First-principles data

With GGA-PBE, we obtain for Ti$_2$PbSrO$_6$ in P4/mmm (ε$_{biax}$ = -1.2% in the (001) plane) a lattice parameter along the a axis of 3.903 angstrom, a lattice parameter c of 7.982 angstrom, a ρ$_{calc}$ of 6.645 g/cm^3, an average nearest-neighbor distance of 2.122 angstrom, a shortest Ti–neighbor distance in the first coordination shell of 1.952 angstrom and a maximum distance from Ti to its first-shell neighbors of 2.014 angstrom.

Calculations on MoWTaN$_3$ in R3 (ε$_{biax}$ = +3% in the (0001) plane) with r²SCAN yield a lattice parameter along the a axis of 5.167 angstrom, a lattice parameter c of 8.439 angstrom, a ρ$_{calc}$ of 12.84 g/cm^3, an average nearest-neighbor distance of 2.212 angstrom, a shortest W–neighbor distance in the first coordination shell of 2.207 angstrom and a maximum distance from W to its first-shell neighbors of 2.235 angstrom.

Calculations on Co$_4$B$_3$ in C2/c with GGA-PBE yield a lattice parameter along the a axis of 6.299 angstrom, a length of lattice vector b of 4.903 angstrom, a lattice parameter c of 7.647 angstrom, a ρ$_{calc}$ of 7.680 g/cm^3, an average nearest-neighbor distance of 1.963 angstrom and an interaxial angle β in the conventional cell of 100.9 °.

Calculations on In5AlP6 in Cm (+1.5% uniaxial strain along [001]) with r²SCAN yield a lattice parameter along the a axis of 13.65 angstrom, a length of lattice vector b of 4.099 angstrom, a lattice parameter c of 11.84 angstrom, a ρ$_{calc}$ of 4.378 g/cm^3, an average nearest-neighbor distance of 2.493 angstrom and a shortest Al–neighbor distance in the first coordination shell of 2.379 angstrom.

With r²SCAN, we obtain for TiW$_2$HfO$_8$ in P2/m (ε$_{biax}$ = +1.2% in the (001) plane) a lattice parameter along the a axis of 4.867 angstrom, a length of lattice vector b of 2.991 angstrom, a lattice parameter c of 9.476 angstrom, a ρ$_{calc}$ of 8.695 g/cm^3, an average nearest-neighbor distance of 1.993 angstrom and a shortest W–neighbor distance in the first coordination shell of 1.917 angstrom.

When Ni3Ta (Pmmn) is measured, a = 4.25, b = 5.114, c = 4.542 Å (diffraction, on the paper's own axes). Calculations on orthorhombic Ni$_3$Ta with GGA-PBEsol yield a lattice parameter along the a axis of 4.193 angstrom, a length of lattice vector b of 5.046 angstrom, a lattice parameter c of 4.493 angstrom, a ρ$_{calc}$ of 12.47 g/cm^3 and an average nearest-neighbor distance of 2.498 angstrom.

With GGA-PBEsol, we obtain for Cd$_3$Pd in Pm$\bar{3}$m a lattice parameter along the a axis of 4.161 angstrom, a ρ$_{calc}$ of 10.23 g/cm^3 and an average nearest-neighbor distance of 2.942 angstrom.

Calculations on Ta2NbN3 in P-6 (-1.2% biaxial strain in the (0001) plane) with GGA-PBE yield a lattice parameter along the a axis of 5.172 angstrom, a lattice parameter c of 2.941 angstrom, a ρ$_{calc}$ of 12.11 g/cm^3, an average nearest-neighbor distance of 2.076 angstrom, a shortest Ta–neighbor distance in the first coordination shell of 2.031 angstrom and a maximum distance from Ta to its first-shell neighbors of 2.160 angstrom.

With GGA-PBEsol, we obtain for ZnCd$_2$Te$_3$ in Cmc2$_1$ (ε$_{biax}$ = -1% in the (010) plane) a lattice parameter along the a axis of 4.423 angstrom, a length of lattice vector b of 23.56 angstrom, a lattice parameter c of 7.292 angstrom, a ρ$_{calc}$ of 5.882 g/cm^3, an average nearest-neighbor distance of 2.683 angstrom and a shortest Zn–neighbor distance in the first coordination shell of 2.623 angstrom.

With GGA-PBEsol, we obtain for Na2NiCl4 in I41/amd (spins ferromagnetic) a lattice parameter along the a axis of 7.771 angstrom, a lattice parameter c of 10.46 angstrom, a ρ$_{calc}$ of 2.592 g/cm^3 and an average nearest-neighbor distance of 2.386 angstrom.

With GGA-PBEsol, we obtain for Ni$_8$PtCoFe$_2$ in Amm2 ([001] axis strained uniaxially by -2.4%) a lattice parameter along the a axis of 3.581 angstrom, a length of lattice vector b of 4.978 angstrom, a lattice parameter c of 14.61 angstrom, a ρ$_{calc}$ of 10.65 g/cm^3, an average nearest-neighbor distance of 2.394 angstrom and a shortest Pt–neighbor distance in the first coordination shell of 2.489 angstrom.

With r²SCAN, we obtain for LaLuSi2O7 in C2 a lattice parameter along the a axis of 7.051 angstrom, a length of lattice vector b of 9.055 angstrom, a lattice parameter c of 4.723 angstrom, a ρ$_{calc}$ of 5.404 g/cm^3, an average nearest-neighbor distance of 1.747 angstrom and an interaxial angle β in the conventional cell of 100.8 °.

Calculations on KLiTa2O6 in Pmm2 (-0.8% uniaxial strain along [010]) with GGA-PBE yield a lattice parameter along the a axis of 4.005 angstrom, a length of lattice vector b of 7.938 angstrom, a lattice parameter c of 4.057 angstrom, a ρ$_{calc}$ of 6.488 g/cm^3, an average nearest-neighbor distance of 2.028 angstrom and a shortest Ta–neighbor distance in the first coordination shell of 1.873 angstrom.

Calculations on ordered Sn$_{0.5}$Ge$_{0.5}$O$_2$ in P321 (under 0.5 GPa) with r²SCAN yield a lattice parameter along the a axis of 5.329 angstrom, a lattice parameter c of 9.856 angstrom, a ρ$_{calc}$ of 3.499 g/cm^3, an average nearest-neighbor distance of 1.814 angstrom, a shortest O–neighbor distance in the first coordination shell of 1.719 angstrom and a maximum distance from O to its first-shell neighbors of 1.941 angstrom.

As measured, ZnI2O6 (P21) has a = 10.946, b = 5.131, c = 10.883 Å (powder X-ray diffraction, on the paper's own axes). As measured, unstrained ZnI2O6 (phase not stated) has a density of 5.063 g/cm³ (278 K). Calculations on ZnI$_2$O$_6$ in P2$_1$ (ε$_{biax}$ = -0.75% in the (001) plane) with r²SCAN yield a lattice parameter along the a axis of 5.455 angstrom, a length of lattice vector b of 5.081 angstrom, a lattice parameter c of 9.474 angstrom, a ρ$_{calc}$ of 5.251 g/cm^3, an average nearest-neighbor distance of 1.847 angstrom and a shortest O–neighbor distance in the first coordination shell of 1.819 angstrom.

With GGA-PBEsol, we obtain for HoCs$_3$Br$_6$ in Fm$\bar{3}$m (under 1.5 GPa) a lattice parameter along the a axis of 11.80 angstrom, a ρ$_{calc}$ of 4.217 g/cm^3, an average nearest-neighbor distance of 3.050 angstrom and a ⟨d$_{NN}$⟩ (Ho site, 6-fold coordination) of 2.706 angstrom.

With PBE+U, we obtain for GdIr4Ge2 in P42/mnm a lattice parameter along the a axis of 7.743 angstrom and a lattice parameter c of 3.947 angstrom.

With rev-vdW-DF2, we obtain for Ge2S3Se in P3m1 a lattice parameter along the a axis of 3.475 angstrom, a lattice parameter c of 23.54 angstrom, a ρ$_{calc}$ of 4.322 g/cm^3 and an average nearest-neighbor distance of 2.459 angstrom.

With GGA-PBEsol, we obtain for a two-dimensional structure of LiO$_4$I a lattice parameter along the a axis of 4.548 angstrom, an average nearest-neighbor distance of 1.825 angstrom and a thickness between the outermost atoms of 2.003 angstrom.

With GGA-PBEsol, we obtain for Ni$_3$Pd$_4$Co$_3$ in Cm a lattice parameter along the a axis of 15.81 angstrom, a length of lattice vector b of 2.622 angstrom, a lattice parameter c of 6.089 angstrom, a ρ$_{calc}$ of 10.55 g/cm^3, an average nearest-neighbor distance of 2.479 angstrom and an interaxial angle β in the conventional cell of 103.8 °.

With GGA-PBEsol, we obtain for ZnNiMg in Imma (under 12 GPa) a lattice parameter along the a axis of 4.757 angstrom, a length of lattice vector b of 4.911 angstrom, a lattice parameter c of 6.587 angstrom, a ρ$_{calc}$ of 6.404 g/cm^3, an average nearest-neighbor distance of 2.487 angstrom and a shortest Ni–neighbor distance in the first coordination shell of 2.373 angstrom.

With LDA, we obtain for InCu$_3$ in P$\bar{3}$m1 a lattice parameter along the a axis of 2.800 angstrom, a lattice parameter c of 8.156 angstrom, a ρ$_{calc}$ of 9.156 g/cm^3, an average nearest-neighbor distance of 2.530 angstrom, a shortest Cu–neighbor distance in the first coordination shell of 2.454 angstrom and a maximum distance from Cu to its first-shell neighbors of 2.800 angstrom.

With GGA-PBEsol, we obtain for Ag2Nb3S6Te in Amm2 a lattice parameter along the a axis of 8.167 angstrom, a length of lattice vector b of 9.793 angstrom, a lattice parameter c of 5.662 angstrom, a ρ$_{calc}$ of 5.973 g/cm^3 and an average nearest-neighbor distance of 2.466 angstrom.

With PBE+U, we obtain for LuFe3B4O12 in R32 a lattice parameter along the a axis of 9.588 angstrom and a lattice parameter c of 7.618 angstrom.

Experiment gives unstrained NiLa2O4 (Fmmm) a density of 7.02 g/cm³ (powder, 298 K, from literature cell parameters, X-ray density). With GGA-PBEsol, we obtain for NiLa$_2$O$_4$ in Fmmm (ε$_{biax}$ = +1.2% in the (110) plane) a lattice parameter along the a axis of 5.338 angstrom, a length of lattice vector b of 5.477 angstrom, a lattice parameter c of 12.56 angstrom, a ρ$_{calc}$ of 7.244 g/cm^3, an average nearest-neighbor distance of 2.127 angstrom and a shortest Ni–neighbor distance in the first coordination shell of 1.912 angstrom.

With GGA-PBEsol, we obtain for ordered PbS$_{0.5}$Se$_{0.5}$ in R$\bar{3}$m (under 0.5 GPa) a lattice parameter along the a axis of 4.229 angstrom, a lattice parameter c of 20.71 angstrom, a ρ$_{calc}$ of 8.160 g/cm^3, an average nearest-neighbor distance of 2.971 angstrom and a ⟨d$_{NN}$⟩ (Pb site, 6-fold coordination) of 2.990 angstrom.

With LDA, we obtain for BaSrTi2O6 in Fm-3m a lattice parameter along the a axis of 7.792 angstrom, a ρ$_{calc}$ of 5.849 g/cm^3 and an average nearest-neighbor distance of 2.110 angstrom.

Experiment gives unstrained Ge3N4 (hexagonal) a density of 5.25 g/cm³ (powder, 298 K). Experiment gives unstrained Ge3N4 (β, P63/m) a = 8.028, c = 3.077 Å. Calculations on beta-Ge$_3$N$_4$ in P6$_3$/m (ε$_{biax}$ = -1% in the (0001) plane) with GGA-PBE yield a lattice parameter along the a axis of 8.048 angstrom, a lattice parameter c of 3.128 angstrom, a ρ$_{calc}$ of 5.184 g/cm^3, an average nearest-neighbor distance of 1.845 angstrom, a shortest Ge–neighbor distance in the first coordination shell of 1.839 angstrom and a maximum distance from Ge to its first-shell neighbors of 1.853 angstrom.

When unstrained Hf0.5Ti0.5O2 (Pbcn) is measured, the density is 7.21 g/cm³. Calculations on ordered Hf$_{0.5}$Ti$_{0.5}$O$_2$ in I$\bar{4}$m2 ([001] axis strained uniaxially by +2%) with GGA-PBEsol yield a lattice parameter along the a axis of 3.854 angstrom, a lattice parameter c of 10.23 angstrom, a ρ$_{calc}$ of 6.348 g/cm^3, an average nearest-neighbor distance of 1.981 angstrom, a shortest Hf–neighbor distance in the first coordination shell of 2.010 angstrom and a maximum distance from Hf to its first-shell neighbors of 2.151 angstrom.

Measurements on NbC (face-centred cubic, Fm-3m) at ambient pressure find a density of 7.8 g/cm³. With GGA-PBE, we obtain for NbC in P6$_3$/mmc (under 10 GPa) a lattice parameter along the a axis of 3.102 angstrom, a lattice parameter c of 5.515 angstrom, a ρ$_{calc}$ of 7.582 g/cm^3, an average nearest-neighbor distance of 2.260 angstrom and a ⟨d$_{NN}$⟩ (Nb site, 6-fold coordination) of 2.260 angstrom.

Calculations on MoSnTe$_4$ in P2/m with r2SCAN+rVV10 yield a lattice parameter along the a axis of 6.246 angstrom, a length of lattice vector b of 3.725 angstrom, a lattice parameter c of 7.508 angstrom, a ρ$_{calc}$ of 6.915 g/cm^3, an average nearest-neighbor distance of 2.763 angstrom and an interaxial angle β in the conventional cell of 94.71 °.

With GGA-PBE, we obtain for a two-dimensional structure of NbWS$_3$Se (+1.5% in-plane uniaxial strain perpendicular to the shortest lattice vector) a lattice parameter along the a axis of 3.294 angstrom, a length of lattice vector b of 5.823 angstrom, an average nearest-neighbor distance of 2.459 angstrom, a thickness between the outermost atoms of 3.265 angstrom, a shortest Nb–neighbor distance in the first coordination shell of 2.451 angstrom and a maximum distance from Nb to its first-shell neighbors of 2.595 angstrom.